- antiperovskite Co3InN: DFT-r2SCAN formation energy per atom 0.00 eV per atom
- hexagonal Y2ScGa3O9 (P6_3cm): DFT-HSE06 formation energy per atom -2.85 eV per atom
- rhombohedral CuSn15Te16 (R3m): r²SCAN+rVV10 formation energy per atom -0.26 eV per atom
- cubic AgGa5O8 (F-43m): DFT-r2SCAN formation energy per atom -1.74 eV per atom
- triclinic Ag8Cd15Ga8SnS32 (P1): r²SCANh formation energy per atom -0.73 eV per atom
- LiCo5Al6 (Cmmm): DFT-r2SCAN formation energy per atom -0.45 eV per atom
- orthorhombic BaTbAgTe3 (Cmcm): DFT-r2SCAN formation energy per atom -1.50 eV per atom
- orthorhombic ScGaO3 (Pnma): DFT-r2SCAN formation energy per atom -2.92 eV per atom
- cubic In31AlN32 (Pm-3m): r²SCANh formation energy per atom 0.04 eV per atom
- cubic perovskite calcium zirconate, no spin: DFT-r2SCAN formation energy per atom -3.40 eV per atom; vs experiment: CaZrO3 (Pnma): formation enthalpy = -1766.9 kJ/mol (298 K)
- monoclinic Pb7NiTi8O24 (Pm): B3LYP formation energy per atom -2.52 eV per atom
- tetragonal LiAgO (I4/mmm): DFT-r2SCAN formation energy per atom -1.13 eV per atom
- hexagonal Nb3Se3S (P6_3/m): r²SCAN+rVV10 formation energy per atom -1.12 eV per atom
- monoclinic CaCd2Te3 (Cc): r²SCAN+rVV10 formation energy per atom -0.86 eV per atom
- LaHgGa (P-6m2): DFT-r2SCAN formation energy per atom -0.63 eV per atom
- monoclinic BiGa7Nb8O32 (Cm): r²SCANh formation energy per atom -2.51 eV per atom
- MgNi6Ga6 (Immm): DFT-r2SCAN formation energy per atom -0.36 eV per atom
- rhombohedral CdIn2SnO6 (R3): DFT-r2SCAN formation energy per atom -1.73 eV per atom
- CsCd(NO2)3 (R3): r²SCAN+rVV10 formation energy per atom -0.78 eV per atom
- hexagonal Hf3GeN2 (P6_3/mmc): DFT-r2SCAN formation energy per atom -1.41 eV per atom
- Li2Mg3Si2 (R3m): DFT-r2SCAN formation energy per atom -0.24 eV per atom
- orthorhombic ordered ZnGe0.5Si0.5N2 (Pmn2_1): DFT-r2SCAN formation energy per atom -0.61 eV per atom
- 3C-silicon carbide: DFT-r2SCAN formation energy per atom -0.30 eV per atom; vs experiment: formation enthalpy = -73.1 kJ/mol (give or take 0.033, at 298 K)
- alpha-samarium(III) sulfide: DFT-r2SCAN formation energy per atom -2.40 eV per atom; vs experiment: Sm2S3 (phase not stated): formation enthalpy = -1058 kJ/mol (298.15 K)